ordered WSe1.5Te0.5 in P3m1; r²SCAN+rVV10; calculated min. direct gap 0.974 eV
WTaSe3Te in P3m1, +2.4% biaxial strain in the (0001) plane; DFT-PBE; average DOS within approximately ±0.2 eV of the Fermi level 0.473 states/eV per atom
MoGeSi in I4mm, uniaxial strain ∥ [110]: +3%; DFT-PBE; lattice parameter along the a axis 3.323 Å; cell length c 8.046 Å; density 7.356 g/cm^3; average distance from each atom to its closest neighbor 2.626 Å; minimum first-shell coordination distance d_min of Mo 2.636 Å; maximum first-shell bond length around molybdenum 2.755 Å
magnesium copper oxide (MgCuO2) in Cm; MACE-MPA-0 (machine-learned potential); shear modulus (VRH average) 29.00 GPa; Hill-averaged Young's modulus 80.55 GPa
HfZrS2Se2, atomically thin sheet, isotropic in-plane strain of +3%; optB88-vdW (remark: doubtful); ionization potential 6.36 eV
indium aluminum phosphide (InAl2P3) in Pmm2, uniaxial strain ∥ [010]: +3%; MACE-MPA-0 (machine-learned potential); strain-induced change in total energy 6.803 meV atom⁻¹; applied uniaxial stress (σ > 0 for tension) 3.186 GPa
SnSi3C4 in P-43m; DFT (LDA); CBM effective mass 0.47 m_e
ordered Ta0.5Nb0.5P in P3m1; rSCAN (remark: doubtful: it includes the strain energy of another functional's geometry); ΔH_f -0.21 eV per atom
gallium nitride, +1% biaxial strain parallel to (0001); DFT-PBE; lowest Γ-point phonon frequency excluding acoustic modes (imaginary reported as negative) 138.0 cm-1; average high-frequency dielectric constant 6.107; directionally averaged long-wavelength refractive index 2.471 [lab value: unstrained GaN (P63mc): electronic permittivity 5.35, refractive index 2.5 (298 K)]
calcium orthostannate in Pbam, uniaxial [001] strain of -1.5%, laterally clamped; vdW-DF-cx; calculated min. direct gap 2.843 eV [lab value: unstrained Ca2SnO4 (Pbam): band gap 5.05 eV]
WMoO6 in P21/m, +1.5% biaxial strain in the (001) plane; DFT (LDA); CBM effective mass 0.62 m_e
Ru-Ir-Ni compound RuIrNi in I4mm, constrained to the RuCoNi lattice; DFT (LDA); average DOS within approximately ±0.2 eV of the Fermi level 1.157 states/eV per atom; average band velocity magnitude at E_F 4.211 10⁵ m/s
In4GaSb5 in R3m, +1% uniaxial strain along [11-20]; PET-OMAD-S (machine-learned potential); volume 33.6 Å³ per atom
Pt-Zn compound Pt3Zn5 in Pmm2, -0.75% biaxial strain parallel to (001); DFT-PBE; lattice parameter along the a axis 4.507 Å; cell length b 5.593 Å; cell length c 4.671 Å; density 12.86 g/cm^3; average distance from each atom to its closest neighbor 2.640 Å; minimum first-shell coordination distance d_min of Zn 2.616 Å
WNb3S7Se in P3m1, +0.5% biaxial strain parallel to (0001); GFN1-xTB (tight binding); volume 16.7 Å³ per atom
lithium nickel hydride (Li2NiH4) in I4/mmm, constrained to the Li2PdH4 lattice; DFT-PBEsol; calculated min. direct gap 0.819 eV
spinel MgNi2O4; DFT-PBEsol; average DOS within approximately ±0.4 eV of the Fermi level 0.527 states/eV per atom; spin polarization ratio near the Fermi energy 87.87 %; largest local magnetic moment (spin contribution) 0.767 μ_B
1T-tantalum disulfide; r²SCAN+rVV10; average DOS within approximately ±0.2 eV of the Fermi level 0.504 states/eV per atom; average band velocity magnitude at E_F 5.272 10⁵ m/s
lithium iron oxide (Li2FeO3) in Cmc2_1; PET-OMat-S (machine-learned potential); volume 11.1 Å³ per atom
Ir-Sn compound IrSn2 in Fm-3m, pressurized to 3 GPa; DFT (r2SCAN); lowest Γ-point phonon frequency excluding acoustic modes (imaginary reported as negative) 152.5 cm-1
Al3SbAs2 in P3m1; PET-OMAD-S (machine-learned potential); ΔH_f -0.30 eV per atom
Au-Ag-Sn compound Au2AgSn in Amm2, uniaxial strain ∥ [001]: +3%; DFT-PBEsol; lattice parameter along the a axis 4.717 Å; cell length b 5.839 Å; cell length c 10.73 Å; density 13.94 g/cm^3; average distance from each atom to its closest neighbor 2.898 Å; minimum first-shell coordination distance d_min of Au 2.887 Å
spinel germanium nitride; DFT-PBEsol (remark: doubtful); directional harmonic mean hole mass ⟨1/m_h*⟩⁻¹ 0.915 m_e
lead cadmium tin sulfide (Pb3CdSn2S6) in Cmmm; DFT (r2SCAN); volume 25.0 Å³ per atom
Zn-Cu compound Zn2Cu in Fd-3m; SevenNet-l3i5 (machine-learned potential); volume 13.8 Å³ per atom
trigonal iridium ditelluride; PBE+D3(BJ); average DOS within approximately ±0.2 eV of the Fermi level 0.569 states/eV per atom; average band velocity magnitude at E_F 6.055 10⁵ m/s
indium gallium oxide (InGaO3) in I4/mcm, pressurized to 3 GPa; PBE0@PBE; calculated min. direct gap 2.397 eV [lab value: InGaO3 (β-Ga2O3 type, C2/m) at ambient pressure: band gap 3.3 eV (approximate)]
CaGeCO in P3m1; MACE-MPA-0 (machine-learned potential) (remark: without LO-TO splitting); ω_max(Γ) 814 cm-1
cassiterite (tin dioxide), +3.6% biaxial strain parallel to (001); LAK; strain-induced change in total energy 28.69 meV atom⁻¹; mean in-plane normal stress in the tension-positive convention 10.07 GPa
lanthanum yttrium aluminum oxide (LaYAl2O6) in I-42m, uniaxial strain ∥ [001]: -1.5%; DFT-PBEsol; strain-induced change in total energy 2.336 meV atom⁻¹; applied uniaxial stress (σ > 0 for tension) -4.775 GPa
cubic strontium fluoride; rSCAN; volume 16.1 Å³ per atom [lab value: volume 15.54 Å³/atom (diffraction)]
aluminum nitride, +1% biaxial strain parallel to (0001); DFT-PBE; lowest Γ-point phonon frequency excluding acoustic modes (imaginary reported as negative) 239.3 cm-1; average high-frequency dielectric constant 4.590 [lab value: unstrained AlN (P63mc): electronic permittivity 4.6]